{"formula": "orthorhombic gallium(III) selenide", "sg": "Imm2", "observed": "Ga2Se3 (F-43m): refractive index = 2.7 (Wemple-DiDomenico fit to the index from reflectance below the gap)", "xc": "r2SCAN and r2SCAN+rVV10", "refractive index for light polarized along the a axis": 2.648, "refractive index for polarisation parallel to the b-axis": 2.653, "refractive index for light polarized along the c axis": 2.618}
{"formula": "YAgTeSe", "sg": "P21", "xc": "r2SCAN and r2SCAN+rVV10", "refractive index with the optical electric field at polar angle 88° from the z-axis and azimuthal angle 180° from the x-axis": 2.912, "refractive index with the optical electric field at polar angle 2° from the z-axis and azimuthal angle 0° from the x-axis": 3.023, "refractive index for polarisation parallel to the b-axis": 3.051}
{"formula": "C2H4AgN5O5", "sg": "Cc", "xc": "r2SCAN and r2SCAN+rVV10", "refractive index for polarisation parallel to the b-axis": 1.628, "refractive index with the optical electric field at polar angle 9° from the z-axis and azimuthal angle 0° from the x-axis": 1.665, "refractive index with the optical electric field at polar angle 81° from the z-axis and azimuthal angle 180° from the x-axis": 1.791}
{"formula": "ZnBeTe2", "sg": "P-4m2", "xc": "r2SCAN and r2SCAN+rVV10", "refractive index n⊥ for polarisation normal to c": 2.707, "refractive index for light polarized along the c axis": 2.723}
{"formula": "ZrP2Se6", "sg": "R3", "xc": "DFT-r2SCAN", "refractive index n⊥ for polarisation normal to c": 2.908, "refractive index for light polarized along the c axis": 2.341}
{"formula": "Ga2Te2Se", "sg": "Cc", "xc": "DFT-r2SCAN", "refractive index with the optical electric field at polar angle 85° from the z-axis and azimuthal angle 180° from the x-axis": 2.873, "refractive index for polarisation parallel to the b-axis": 2.916, "refractive index with the optical electric field at polar angle 5° from the z-axis and azimuthal angle 0° from the x-axis": 3.027}
{"formula": "YInS2", "sg": "R3m", "xc": "r2SCAN and r2SCAN+rVV10", "refractive index n⊥ for polarisation normal to c": 2.764, "refractive index for light polarized along the c axis": 2.942}
{"formula": "Ag2AlAsS4", "sg": "P1", "xc": "DFT-r2SCAN", "refractive index with the optical electric field at polar angle 80° from the z-axis and azimuthal angle 174° from the x-axis": 2.494, "refractive index with the optical electric field at polar angle 82° from the z-axis and azimuthal angle 83° from the x-axis": 2.599, "refractive index with the optical electric field at polar angle 12° from the z-axis and azimuthal angle −45° from the x-axis": 2.641}
{"formula": "CaTiSi2O7", "sg": "C2", "xc": "DFT-r2SCAN", "refractive index with the optical electric field at polar angle 21° from the z-axis and azimuthal angle 180° from the x-axis": 1.879, "refractive index for polarisation parallel to the b-axis": 1.913, "refractive index with the optical electric field at polar angle 69° from the z-axis and azimuthal angle 0° from the x-axis": 1.925}
{"formula": "15R-silicon carbide", "sg": "R3m", "observed": "refractive index = 2.65 (15R, in the basal plane), refractive index = 2.69 (15R, at 589.5 nm, along c, 300 K)", "xc": "DFT-r2SCAN", "refractive index n⊥ for polarisation normal to c": 2.557, "refractive index for light polarized along the c axis": 2.600}
{"formula": "CuAu-type InGaP2", "xc": "DFT-r2SCAN", "refractive index n⊥ for polarisation normal to c": 3.103, "refractive index for light polarized along the c axis": 3.118}
{"formula": "ScInS2", "sg": "R3m", "xc": "DFT-r2SCAN", "refractive index n⊥ for polarisation normal to c": 3.126, "refractive index for light polarized along the c axis": 3.246}
{"formula": "chalcopyrite BeSnP2", "xc": "DFT-r2SCAN", "refractive index n⊥ for polarisation normal to c": 3.162, "refractive index for light polarized along the c axis": 3.071}
{"formula": "Sr(OH)2·H2O", "sg": "Pmc2_1", "xc": "r2SCAN and r2SCAN+rVV10", "refractive index for light polarized along the a axis": 1.638, "refractive index for polarisation parallel to the b-axis": 1.615, "refractive index for light polarized along the c axis": 1.591}
{"formula": "beta-silver orthovanadate", "xc": "DFT-r2SCAN", "refractive index n⊥ for polarisation normal to c": 2.228, "refractive index for light polarized along the c axis": 2.253}
{"formula": "Sr2ScAlO5", "sg": "Ima2", "xc": "DFT-r2SCAN", "refractive index for light polarized along the a axis": 1.823, "refractive index for polarisation parallel to the b-axis": 1.905, "refractive index for light polarized along the c axis": 1.886}